DFT results

Compound	Space group	Case	Method	Remark	Result	experiment
rhombohedral Ni1 Ru1	R-3m, #166	-	optB88-vdW	-	N(E) within ~0.2 eV of E_F 1.408 states/eV per atom; Fermi-surface average of v_F 3.504 10⁵ m/s	-
Ge3Hf3N8	Pm	-	DFT-PBEsol	doubtful	harmonic average of the effective mass of holes over crystal directions 1.438 m0	-
rhombohedral Cd3 In1	R-3m, #166	-	LAK	-	N(E) within ~0.2 eV of E_F 0.359 states/eV per atom; Fermi-surface average of v_F 9.728 10⁵ m/s	-
tetragonal Al1 Ga2 Sb3	I-4m2, #119	(001) plane strained biaxially by -2%	DFT-PBEsol	-	unit cell dimension a 4.256 Å; c lattice constant 18.68 Å; calculated density 5.219 g/cm^3; nearest-neighbor distance averaged over all atoms 2.634 Å; shortest Ga–neighbor distance in the first coordination shell 2.629 Å; longest Ga–X distance (X = first-shell neighbor) 2.633 Å	-
orthorhombic In7 P3 Sb4	Imm2, #44	uniaxial [100] strain of +1%, laterally clamped	MACE-MPA-0 (machine-learned potential)	-	total energy per atom referenced to zero strain 0.802 meV atom⁻¹; applied uniaxial stress (σ > 0 for tension) 0.805 GPa	-
A15 Mo3Ga	Pm-3n	-	DFT-PBEsol	-	N(E) within ~0.2 eV of E_F 0.459 states/eV per atom	-
HfSiC2	P3m1	-	PET-MAD-S 1.6 (machine-learned potential)	-	enthalpy of formation -0.22 eV/atom	-
rhombohedral Ca1 O3 Zr1	R-3, #148	-	DFT-PBE	-	theoretical E_gap 4.79 eV	-
C40 CrSi2	-	under uniaxial strain of +1.2% in the [0001] direction	DFT-PBEsol	-	frequency of the lowest Γ-point optical mode (negative values denote imaginary frequencies) 204.6 1/cm	-
tetragonal Ga1 Na1 Se2	I4/mcm, #140	with the lattice vectors of NaGaTe2	GW (G0W0@PBE)	-	theoretical E_gap 2.39 eV	-
monoclinic Co1 Ge4 Ni3	Pm, #6	under uniaxial strain of -2% in the [001] direction	DFT-PBEsol	-	longest Ni–X distance (X = first-shell neighbor) 2.754 Å; average transverse strain 0.694 %	-
tetragonal Cd1 Cu1 O2	P4/nmm, #129	-	DFT (LDA)	-	N(E) within ~0.2 eV of E_F 0.332 states/eV per atom	-
rock-salt SrS	-	-	DFT-PBEsol	-	theoretical minimum direct energy gap 2.771 eV	smallest direct gap 4.83 eV (NaCl structure, 2 K, at X)
hexagonal Co1 K6 O4	P6_3mc, #186	-	PBE+U	-	maximum atom-resolved spin moment 2.620 μB	-
monoclinic Br3 Cr1 In1	P2_1/c, #14	(001) plane strained biaxially by -1.5%	DFT-HSE06	-	maximum atom-resolved spin moment 3.786 μB	-
tetragonal O4 Sn3 Zn1	P4mm, #99	-	vdW-DF-cx	-	electron effective mass 0.50 m0	-
orthorhombic O2 Si1	Fddd, #70	under uniaxial strain of +2.4% in the [001] direction	DFT-PBEsol	-	cell volume per atom 13.9 Å³/atom	unstrained O2 Si1 (P3221): volume 12.54 Å³/atom (diffraction)
hexagonal RbMgF3	-	(0001) plane strained biaxially by -1.2%	DFT-PBEsol	-	unit cell dimension a 5.759 Å; c lattice constant 14.33 Å; calculated density 4.036 g/cm^3; nearest-neighbor distance averaged over all atoms 2.168 Å; shortest Rb–neighbor distance in the first coordination shell 2.864 Å; longest Rb–X distance (X = first-shell neighbor) 3.037 Å	unstrained RbMgF3 (6L hexagonal perovskite, P63/mmc): a = 5.857, c = 14.259 Å
orthorhombic Cd4 Hg1 S5	Imm2, #44	(001) in-plane biaxial strain of +3%, no out-of-plane cell relaxation	DFT-PBEsol	-	nearest-neighbor distance averaged over all atoms 2.574 Å; shortest S–neighbor distance in the first coordination shell 2.571 Å; longest S–X distance (X = first-shell neighbor) 2.594 Å	-
tetragonal As2 Ca1 Co1 Ni1	I-4m2, #119	(110) plane strained biaxially by +1%	DFT-PBEsol	-	cell volume per atom 16.1 Å³/atom	-
orthorhombic Bi1 Mo2 O6 Tl1	Pmm2, #25	-	DFT-PBEsol	-	enthalpy of formation -1.55 eV/atom	-
MnV2RuO6	R3	-	DFT-r2SCAN	-	cell volume per atom 10.1 Å³/atom	-
orthorhombic Al1 O4 Ta1	Cmmm, #65	pressure: 9 GPa	DFT-PBEsol	without LO-TO splitting	highest optical phonon frequency at Γ 886 1/cm	-
trigonal Co1 K2 Ni1 O4	P-3m1, #164	-	rSCAN	doubtful	N(E) within ~0.2 eV of E_F 0.271 states/eV per atom; DOS spin polarization near E_F 62.04 %	-